{"compound": "Si5Ge7", "space_group": "Cm", "system": "at 1 GPa", "method": "GFN1-xTB (tight binding)", "volume [Å³/atom]": 23.0}
{"compound": "GaInBSb3", "space_group": "#156", "method": "PBEsol", "volume [Å³/atom]": 26.7}
{"compound": "InGa2AlSe6", "space_group": "R3", "method": "PBEsol", "volume [Å³/atom]": 22.1}
{"compound": "PbSn", "space_group": "R-3m", "system": "started as R3m", "method": "WC", "volume [Å³/atom]": 30.0}
{"compound": "Al2LuYO6", "space_group": "#164", "method": "SevenNet-l3i5 (machine-learned potential)", "volume [Å³/atom]": 11.7}
{"compound": "FeAl2O4", "space_group": "Fd-3m", "system": "+0.75% biaxial strain in the (001) plane", "method": "PET-OMat-S (machine-learned potential)", "volume [Å³/atom]": 10.0, "experiment": "unstrained FeAl2O4 (Fd-3m): volume 9.69 Å³/atom (diffraction)"}
{"compound": "BaSrTi2O6", "space_group": "P4/mmm", "system": "+0.75% uniaxial strain along [001]", "method": "PET-OMAD-S (machine-learned potential)", "volume [Å³/atom]": 12.2}
{"compound": "Ga2AlSb3", "space_group": "Imm2", "method": "PBE", "volume [Å³/atom]": 30.1}
{"compound": "PtSi5C5Sn", "space_group": "#156", "method": "PBEsol", "volume [Å³/atom]": 12.3}
{"compound": "Pb2Cs2I3Br3", "space_group": "#25", "method": "SevenNet-l3i5 (machine-learned potential)", "volume [Å³/atom]": 48.1}
{"compound": "Si2N2O", "space_group": "I4/mmm", "system": "at 4.5 GPa", "method": "PET-OMAD-S (machine-learned potential)", "volume [Å³/atom]": 10.6, "experiment": "Si2N2O (Cmc21) at ambient pressure: volume 11.82 Å³/atom (diffraction)"}
{"compound": "Fe (iron)", "space_group": "#139", "method": "PBE", "volume [Å³/atom]": 10.9, "experiment": "Fe (Im-3m): volume 11.78 Å³/atom (diffraction)"}
{"compound": "Ga2SSe2", "space_group": "#156", "system": "at p = 3 GPa", "method": "PBE+D3(BJ)", "volume [Å³/atom]": 19.5}
{"compound": "NbHf2Mg", "space_group": "#25", "method": "PET-OMAD-S (machine-learned potential)", "volume [Å³/atom]": 20.2}
{"compound": "Al6Sb5Bi", "space_group": "#115", "method": "PBE", "volume [Å³/atom]": 30.6}
{"compound": "AlIn5P4As2", "space_group": "#8", "system": "+1% biaxial strain parallel to (001)", "method": "PBEsol", "volume [Å³/atom]": 25.7}